{"compound": "Mo₂SSe₂Te", "space_group": "P2₁/m, #11", "system": "(001) biaxial strain, ε = +1.2%", "method": "PBE+D3(BJ)", "hole mass (harmonic mean over directions) [m_e]": 0.996, "energy relative to the unstrained cell [meV/atom]": 3.434, "mean in-plane stress, positive in tension [GPa]": 2.281}
{"compound": "LaAs₃O₉", "space_group": "C222₁, #20", "method": "PBEsol", "electron effective mass [m_e]": 0.65}
{"compound": "VTiSi₂", "space_group": "Pmmm, #47", "method": "r2SCAN", "formation energy [eV/atom]": -0.41}
{"compound": "TiSe (titanium monoselenide)", "space_group": "P6₃/mmc, #194", "system": "constrained to the TiS lattice", "method": "PBE", "calculated band gap [eV]": 0.00}
{"compound": "PtHfZrSe₆", "space_group": "R3, #146", "method": "PBE", "remark": "doubtful: it includes the strain energy of another functional's geometry", "formation energy [eV/atom]": -0.99}
{"compound": "CuMnV2O6", "space_group": "R3", "method": "PBE+U", "magnetic moment [μB/atom]": 0.60}
{"compound": "TaWCo6", "space_group": "P4/mmm", "system": "-2.4% uniaxial strain along [110]", "method": "PET-OMat-S (machine-learned potential)", "volume [Å³/atom]": 11.7}
{"compound": "HfZrO₄ (HZO)", "space_group": "Cmmm, #65", "method": "SevenNet-0 (machine-learned potential)", "energy relative to the R-3m structure [meV/atom]": -41.85}
{"compound": "CsMnF4", "space_group": "P4/n", "method": "PBE+U", "formation energy [eV/atom]": -2.97}
{"compound": "Sn2SeTe", "space_group": "R-3m", "system": "on the lattice of Pb2SeTe", "method": "PBEsol", "remark": "without LO-TO splitting", "highest zone-center phonon [cm-1]": 117}
{"compound": "TiHfN₂", "space_group": "P4/mmm, #123", "method": "RPBE", "volume [Å³/atom]": 11.0}
{"compound": "hexagonal mercuric oxide", "method": "LDA", "volume [Å³/atom]": 14.3, "observed": "HgO (Imm2): volume 16.13 Å³/atom (diffraction)"}